We ran LDA on 3R-tungsten diselenide [No. 160] and found that its mean atomic volume is 19.6 Å^3/atom. When WSe2 (P63/mmc) is measured, the volume is 20.26 Å³/atom (diffraction).

When Al3CuNiPt [No. 38] is calculated with r2SCAN+rVV10, the calculated band gap is 0.00 eV.

We ran MACE-MPA-0 (machine-learned potential) on cubic rhenium trioxide (+1.5% uniaxial strain along [111]) and found that its elastic strain energy is 1.588 meV per atom and its stress along the uniaxial loading direction (positive for tension) is 2.528 GPa.

We ran PET-OMat-S (machine-learned potential) on CsAsN2 [Fd-3m] and found that its enthalpy of formation is 0.31 eV per atom.

We ran MACE-MPA-0 (machine-learned potential) on GeTiV [No. 139] and found that its lowest zone-center optical phonon frequency (negative if imaginary) is 128.0 cm⁻¹.

When sulphur trioxide (SO3) [No. 182] is calculated with HSE, the calculated band gap is 0.90 eV.

We ran HSE06+D3(BJ) on Cl4SSc4Se3 [No. 42] (+2% biaxial strain in the (001) plane, other dimensions held) and found that its lowest zone-center optical phonon frequency (negative if imaginary) is 82.57 cm⁻¹.

When AsMgPSi [No. 24] is calculated with GGA-PBEsol, the conduction-band effective mass is 0.34 m_0.

When BeS4Zn3 [No. 115] is calculated with r²SCAN, the mean atomic volume is 18.2 Å^3/atom.

When BaO7Te2Zn [No. 40] is calculated with HSE, the calculated lowest direct band-gap energy E_dir is 3.744 eV.

We ran PET-MAD-S 1.6 (machine-learned potential) on AlSc3Zn2 [No. 164] and found that its enthalpy of formation is -0.47 eV per atom.

We ran SCAN+rVV10 on Mg4ZnO5 [I4/mmm] and found that its orientationally averaged effective hole mass (harmonic average) is 0.838 m_0.

When BaGe3Pd [No. 107] (-1% uniaxial strain along [110]) is calculated with LDA, the mean density of states in a window of roughly ±0.2 eV centred on E_F is 0.367 states/eV per atom, the elastic strain energy is 0.683 meV per atom and the stress along the uniaxial loading direction (positive for tension) is -1.022 GPa.

We ran AM05 on KLaO2 [No. 166] (at 5 GPa) and found that its mean atomic volume is 17.2 Å^3/atom. Experiment gives KLaO2 (R-3m) at ambient pressure a volume of 18.49 Å³/atom (diffraction).

We ran WC on Ba2Ca2As2O [I4/mmm] (remark: without LO-TO splitting) and found that its highest optical phonon frequency at Γ is 340 cm⁻¹.

We ran HSE on MoO8V2 [No. 35] (+2% biaxial strain in the (001) plane) and found that its calculated lowest direct band-gap energy E_dir is 2.441 eV.

When Fe5Hf [No. 216] is calculated with optPBE-vdW, the mean atomic volume is 13.1 Å^3/atom.

We ran PBE0 on MgAl2SnAs4 [I-42m] and found that its mean atomic volume is 25.1 Å^3/atom.

When AlGa3Mg2O8 [No. 160] is calculated with PET-OMAD-S (machine-learned potential), the lowest zone-center optical phonon frequency (negative if imaginary) is 111.7 cm⁻¹, the average lattice thermal conductivity at 300 K is 14.84 W/m-K, the 300 K lattice thermal conductivity (LTC) transverse to the c axis is 13.88 W/m-K, the c-axis component of the lattice thermal conductivity tensor at 300 K is 16.75 W/m-K and the isotopically pure lattice thermal conductivity κ_pure at 300 K, averaged over x, y and z is 14.99 W/m-K.

We ran HSE on CoGe2NiSi2 [No. 160] and found that its mean atomic volume is 13.6 Å^3/atom.

When BaSrSi [F-43m] is calculated with r²SCAN, the enthalpy of formation is -0.42 eV per atom.

When Ga2AlInAs3Sb [Cm] is calculated with GGA-PBEsol, the longitudinal acoustic velocity (polycrystalline average) is 4.561 km/s, the transverse sound velocity v_t of the polycrystalline aggregate is 2.578 km/s and the Debye temperature Θ_D from the average sound velocity is 290.4 K.

When Rh3Sn2Y [No. 183] is calculated with PET-OMat-S (machine-learned potential), the lowest zone-center optical phonon frequency (negative if imaginary) is 73.45 cm⁻¹.

When LaS2Y [No. 123] is calculated with HSE, the enthalpy of formation is -2.23 eV per atom.